Calculated properties

Nb6InPb in Pm-3 / MACE-MPA-0 (machine-learned potential) / lowest zone-center optical phonon frequency (negative if imaginary) 68.16 cm^-1
MoCrO6 in Amm2 / HSE06 / calculated lowest direct band-gap energy E_dir 3.381 eV
AuInH2O4 in No. 6 / r2SCAN (remark: doubtful: it includes the strain energy of another functional's geometry) / heat of formation -0.87 eV/atom
ZrTiNiSi3 in Amm2 / PET-OMat-S (machine-learned potential) / mean atomic volume 15.1 Å^3/atom
AuCu2Sn in P-6m2 / rSCAN (remark: doubtful: it includes the strain energy of another functional's geometry) / heat of formation 0.12 eV/atom
GeBiSbTe4 in No. 166 / rVV10 / bulk elastic modulus 36 GPa
Ga2PI in P3m1 / rVV10 / unit-cell parameter a 3.967 Å / unit cell dimension c 36.13 Å / density ρ 4.010 g/cc / mean NN distance 2.633 Å
ordered AlP0.25As0.75 in No. 156 / PET-OMat-S (machine-learned potential) / bulk elastic modulus 69 GPa
Pb2GeSi5 in Cmm2 / PBEsol (remark: doubtful) / density of states N(E) averaged over approximately EF ± 0.2 eV 0.070 states/eV per atom
bismuth monoiodide in No. 194 / PBE+D3(BJ) / mean atomic volume 45.8 Å^3/atom [measured: BiI (C2/m): volume = 39.78 Å³/atom (diffraction)]
BAlSbAs in Cm / PBE+D3(BJ) (remark: doubtful: it includes the strain energy of another functional's geometry) / energy relative to the Pm ordering with 50% unlike pairs -37.94 meV atom⁻¹
ordered Sn0.2Si0.8C in No. 160, under biaxial strain of -1.5% in the (10-10) plane / PET-MAD-S 1.6 (machine-learned potential) / mean atomic volume 11.2 Å^3/atom
Ag4FCl3 in No. 123, under biaxial strain of +0.5% in the (110) plane / PBE+D3(BJ) / hole eff. mass (directional harmonic avg.) 0.674 m_e
LiPt2Fe in No. 123 / PBEsol (remark: not the ground state) / total magnetic moment per atom 0.95 μ_B/atom
CuSnO2 in P4mm / LDA / density of states N(E) averaged over approximately EF ± 0.2 eV 0.492 states/eV per atom / average electron speed at the Fermi level 2.979 10⁵ m/s
CsCl-type CdLu / MACE-MPA-0 (machine-learned potential) (remark: without LO-TO splitting) / maximum zone-center phonon frequency (no LO-TO splitting) 84 cm^-1
MoTaGeSi3 in No. 38, under biaxial strain of +1.5% in the (001) plane / PBEsol / longest center-to-vertex distance in the Mo coordination polyhedron 2.690 Å / strain along the (001) plane normal -0.593 %
ordered In0.5Ga0.5S in No. 186, under biaxial strain of +1.5% in the (0001) plane / PBE+D3(BJ) / mean atomic volume 24.3 Å^3/atom
rh-indium oxide, under biaxial strain of +1% in the (10-10) plane / SevenNet-0 (machine-learned potential) / E(ε) − E(0) 1.635 meV atom⁻¹ / mean in-plane stress σ∥ (positive = tensile) 1.974 GPa
bismuth telluride in No. 62 / PBE / hole eff. mass (directional harmonic avg.) 0.284 m_e [measured: Bi2Te3 (R-3m): hole mass = 0.2 m_e (300 K)]
HgAuH3 in No. 221 / r2SCAN / mean atomic volume 11.6 Å^3/atom
CoCrS2Br2, sheet / LDA / density of states N(E) averaged over approximately EF ± 0.2 eV 0.239 states/eV per atom / spin polarization around the Fermi energy 23.89 % / largest atomic spin magnetic moment 2.636 Bohr magnetons
NaCs2F3 in No. 164 / PBEsol / bulk elastic modulus 29 GPa
Pb2Hg2Se3Te in Pm / PW91 / calculated E_gap 0.63 eV